{"compound": "Hf2Zr2VS10", "space_group": "C2/m", "system": "neutral Hf-on-Zr antisite, 30-atom cell", "method": "r2SCAN+D3(BJ)", "spin polarisation near the Fermi level [%]": 83.72, "net spin moment of the cell [μB]": 2, "largest spin moment on one atom [μB]": 1.085}
{"compound": "Pd2In", "space_group": "Pnma", "method": "r2SCAN+rVV10", "density of states within about 0.4 eV of the Fermi level [states/eV per atom]": 0.365}
{"compound": "CdCo2F6", "space_group": "P-31m", "system": "(10-10) face, 4.5 Å thick layer", "method": "DFT (r2SCAN)", "electron affinity [eV]": 3.85}
{"compound": "NiAuBi3", "space_group": "P21/m", "method": "DFT (r2SCAN)", "mean distance from Au to its 7 nearest neighbours [Å]": 3.052}
{"compound": "Ba2Sr3Pd", "space_group": "Immm", "system": "(100) face, 8.8 Å thick layer", "method": "hybrid DFT (HSE06)", "density of states within about 0.2 eV of the Fermi level [states/eV per atom]": 0.727}
{"compound": "CdO", "space_group": "P63/m", "lab value": "CdO (Fm-3m): volume 12.94 Å³/atom (diffraction)", "method": "DFT-PBEsol", "volume [Å³ per atom]": 19.7}
{"compound": "Ca2YGa6", "space_group": "P6/mmm", "system": "(10-10) face, 6.3 Å thick layer", "method": "hybrid DFT (HSE06)", "calculated band gap [eV]": 0.00}
{"compound": "FrCuCl3", "space_group": "C2/c", "system": "V_Cu^0, 30-atom host supercell", "method": "DFT (LDA)", "calculated widest gap near the Fermi level [eV]": 3.418, "calculated gap between filled and empty levels [eV]": 0.000}
{"compound": "Ni3Cu2Ga", "space_group": "P-3m1", "method": "BEEF-vdW", "density of states within about 0.4 eV of the Fermi level [states/eV per atom]": 0.475}
{"compound": "H2V2O5", "space_group": "C2/m", "method": "PBEsol+DMFT", "largest lasting moment of a d shell in the paramagnet [μB]": 0.705, "largest instantaneous moment of a d shell [μB]": 1.585, "mass enhancement of the quasiparticles": 2.120}
{"compound": "Mg2SnSiAs4", "space_group": "I-4", "method": "PET-OMAD-S (machine-learned potential)", "shear modulus (Hill average) [GPa]": 22.32, "Young's modulus (Hill average) [GPa]": 58.91, "highest zone-centre vibration of the computed cell [cm⁻¹]": 374.4, "energy of mixing from MgSiAs2 and MgSnAs2 in the I-42d structure [meV/atom]": 1.632, "Poisson's ratio (Hill average)": 0.320, "longitudinal speed of sound in a polycrystal [km/s]": 4.562}
{"compound": "Ge2Si3C3", "space_group": "Pm", "system": "B_Ge (site 2 of 2), on 1 of 8 sublattice sites", "method": "r2SCAN+SOC", "remark": "doubtful: it includes the strain energy of another functional's geometry", "substitution energy [eV]": -0.75}
{"compound": "MgCu2Zn4", "space_group": "R-3m", "system": "(0001) surface, 6.2 Å film", "method": "DFT-PBEsol", "remark": "doubtful", "density of states within about 0.2 eV of the Fermi level [states/eV per atom]": 0.378}
{"compound": "Hf4RhIn", "space_group": "P4/mmm", "system": "(110) surface, 4.6 Å film", "method": "DFT (r2SCAN)", "work function [eV]": 3.98}
{"compound": "LaPdGa", "space_group": "P-62m", "system": "(10-10) surface, 18.6 Å film", "method": "PET-OMat-S (machine-learned potential)", "surface energy [J/m²]": 0.91}
{"compound": "Mn2Fe5Ni7", "space_group": "P4/mmm", "method": "DFT (LDA)", "density of states within about 0.4 eV of the Fermi level [states/eV per atom]": 1.217, "spin polarisation near the Fermi level [%]": -3.17, "largest spin moment on one atom [μB]": 2.404}
{"compound": "Zr3TaWC5", "space_group": "R3m", "system": "Hf_Zr (site 3 of 3), on 1 of 12 sublattice sites", "method": "mBEEF", "remark": "doubtful: it includes the strain energy of another functional's geometry", "substitution energy [eV]": -0.55}
{"compound": "CoAg2CuSn4", "space_group": "P2/m", "system": "Co_Ag^0 (next to 2 Co and 6 Sn), 32-atom host supercell", "method": "DFT (LDA)", "density of states within about 0.4 eV of the Fermi level [states/eV per atom]": 0.578}
{"compound": "U2Co2In", "space_group": "P4/mbm", "system": "(100) face, 3.7 Å thick layer", "method": "hybrid DFT (HSE06)", "remark": "doubtful: it includes the strain energy of another functional's geometry", "surface energy [J/m²]": 1.72}
{"compound": "Ta4AlSi", "space_group": "I422", "method": "MACE-MPA-0 (machine-learned potential)", "shear modulus (Hill average) [GPa]": 91.05, "Young's modulus (Hill average) [GPa]": 240.4, "elastic constant C11 [GPa]": 330.2, "elastic constant C12 [GPa]": 193.1, "elastic constant C13 [GPa]": 163.7, "elastic constant C33 [GPa]": 311.6}
{"compound": "LaNiSb", "space_group": "P63/mmc", "system": "Bi_Sb, on 1 of 8 sublattice sites", "method": "DFT (r2SCAN)", "density of states within about 0.4 eV of the Fermi level [states/eV per atom]": 0.509}
{"compound": "Ni4CuSe8", "space_group": "F-43m", "system": "(001) surface, 4.9 Å film", "method": "r2SCAN+rVV10", "work function [eV]": 5.49}
{"compound": "Pd5Ni", "space_group": "R32", "system": "(10-10) surface, 8.1 Å film", "method": "r2SCAN+rVV10", "work function [eV]": 4.69}
{"compound": "RuIr3", "space_group": "P4/mmm", "method": "LDA (VWN)", "density of states within about 0.4 eV of the Fermi level [states/eV per atom]": 0.921}